Computed values

Task: estimate the MACE-MPA-0 (machine-learned potential) result for Ti3MoRuCo (P4mm).
Answer: heat of formation -0.43 eV atom⁻¹

Task: estimate the PET-MAD-S 1.6 (machine-learned potential) result for NbSiC₂ (P3m1) (remark: without LO-TO splitting).
Answer: ω_max(Γ) 826 1/cm

Task: estimate the DFT-PBE result for titanium tantalum nitride (TiTaN₂) (I4₁/amd).
Answer: bulk modulus K 305 GPa

Task: estimate the DFT-PBE result for tantalum niobium vanadium nitride (TaNbVN₃) (P3m1).
Answer: lattice parameter a 2.901 Å, length of lattice vector c 8.431 Å, D_calc 9.914 g/cm^3, mean nearest-neighbour distance 2.170 Å, smallest first-neighbour distance of tantalum 2.214 Å and maximum distance from Ta to its first-shell neighbors 2.217 Å

Q: What does SevenNet-0 (machine-learned potential) give for willemite-II Si3N4 (I-43d) (remark: without LO-TO splitting)?
A: The ω_max(Γ) is 916 1/cm.
As measured, Si3N4 (P63/m) has a highest zone-centre phonon of 1047 cm⁻¹ (Raman).

Q: What does SevenNet-l3i5 (machine-learned potential) give for InAlO3 (R32)?
A: The heat of formation is -2.20 eV atom⁻¹.

Q: What does DFT-r2SCAN give for PtCo3Ge2Si2 (Pm) (+2% uniaxial strain along [001], other dimensions held)?
A: The mean density of states in a window of roughly ±0.2 eV centred on EF is 0.339 states/eV per atom, the strain energy Es is 4.465 meV atom⁻¹ and the uniaxial stress σ (positive in tension) is 5.596 GPa.

Q: What does HSE06@PBE give for 1T-tin diselenide (uniaxial strain ε = +1.5% along [11̄00])?
A: The theoretical electronic band gap is 0.82 eV.
As measured, unstrained SnSe2 (1T layered hexagonal (trigonal), P-3m1) has a band gap of 1.0 eV (optical absorption).

Task: estimate the SevenNet-l3i5 (machine-learned potential) result for hcp cobalt (P6₃/mmc) (ε_biax = -3% in the (0001) plane).
Answer: average volume per atom 10.2 Å³/atom
In experiments on unstrained Co (P63/mmc), the volume is 11.07 Å³/atom (diffraction).

Task: estimate the PET-OMAD-S (machine-learned potential) result for ordered W₀.₂₅Mo₀.₇₅N (P3̄m1).
Answer: lowest zone-centre optic mode frequency (negative when imaginary) 97.21 1/cm

Q: What does DFT-PBEsol give for titanium niobium chloride (TiNbCl₆) (Fm3̄m) (pressurized to 1 GPa)?
A: The lattice parameter a is 9.470 Å, the D_calc is 2.764 g/cm^3 and the mean nearest-neighbour distance is 2.356 Å.

Task: estimate the HSE06@PBE result for ordered Ge₀.₅Si₀.₅O₂ (P2₁/c) (uniaxial strain ε = +1.5% along [001]).
Answer: theoretical minimum direct energy gap 5.027 eV

Q: What does DFT-PBEsol give for LiNi₂Sn intermetallic (Fm3̄m) (using the MnNi₂Sn cell parameters)?
A: The total magnetic moment per atom is 0.00 μ_B/atom.

Task: estimate the DFT-r2SCAN result for FeRu intermetallic (Fd3̄m) (remark: not the ground state).
Answer: theoretical electronic band gap 0.00 eV

Q: What does DFT-PBE give for ordered In₀.₂₅Al₀.₇₅N (P3m1)?
A: The conduction-band effective mass is 0.26 mₑ.

Q: What does DFT-PBEsol give for hafnium tin oxide (HfSn₃O₈) (P4̄2m)?
A: The average volume per atom is 11.3 Å³/atom.

Q: What does DFT-PBEsol give for half-Heusler titanium cobalt antimonide?
A: The conduction-band effective mass is 2.07 mₑ.

Task: estimate the rSCAN result for ordered W₀.₅Mo₀.₅Te₂ (P6̄m2) (remark: doubtful: it includes the strain energy of another functional's geometry).
Answer: heat of formation -0.22 eV atom⁻¹

Task: estimate the DFT-PBE result for SnC (P63mc) (started as P63mc (form 1)).
Answer: average volume per atom 16.4 Å³/atom

Q: What does LAK give for TeTiO₄ (Cmmm)?
A: The theoretical electronic band gap is 0.88 eV.

Task: estimate the PET-MAD-S 1.6 (machine-learned potential) result for ordered YSc₀.₅In₀.₅N₂ (Pmmm).
Answer: G_VRH 117.2 GPa, Young's modulus (Voigt–Reuss–Hill average) 286.3 GPa, VRH Poisson's ratio 0.221, longitudinal acoustic velocity (polycrystalline average) 7.334 km/s, speed of sound (shear waves, polycrystal) 4.388 km/s and Debye characteristic temperature from elastic data 608.3 K

Task: estimate the MACE-MPA-0 (machine-learned potential) result for KBa3Ru2O9 (P63/mmc).
Answer: average volume per atom 17.8 Å³/atom

Q: What does SevenNet-0+D3(BJ) (machine-learned potential) give for ordered Ta₀.₅Nb₀.₅N (Imm2)?
A: The heat of formation is -1.11 eV atom⁻¹.

Task: estimate the DFT-PBEsol result for ordered Ba₀.₅Sr₀.₅TiO₃ (Cm) (uniaxial strain ε = +1% along [100]).
Answer: lattice parameter a 5.650 Å, b 5.592 Å, length of lattice vector c 7.839 Å, D_calc 5.587 g/cm^3, mean nearest-neighbour distance 2.057 Å and smallest first-neighbour distance of strontium 2.673 Å